1. HoH3O3 in P63/m: GGA-PBEsol total magnetic moment per atom 0.57 μB per atom; vs measured: saturation moment per atom 1.086 μB (single crystal, along c, saturation magnetization in fields up to 14 kG)
2. BaZn2Al in R-3m, neutral Al-on-Zn antisite, 32-atom cell: vdW-DF-C09 DOS within ~0.4 eV of EF 0.621 states/eV per atom
3. YRuGa5 in P4/mmm: HSEsol DOS within ~0.4 eV of EF 0.276 states/eV per atom
4. Zr2NbIn in P4/mmm, (110) surface, 9.9 Å film: r²SCAN+D3(BJ) electron work function 4.34 eV
5. CrP4 in C2/c, (001) facet, 10.6 Å film: GGA-PBEsol electron work function 5.25 eV
6. Sc5SbTe4 in I4/m: PET-OMat-S (machine-learned potential) enthalpy of formation -1.08 eV/atom
7. Y2InN in Cmcm: LDA DOS within ~0.2 eV of EF 0.668 states/eV per atom
8. ordered Cd0.2Hg0.8Te in I-4: r²SCAN cell length a 10.39 Å, cell parameter along the c axis 6.570 Å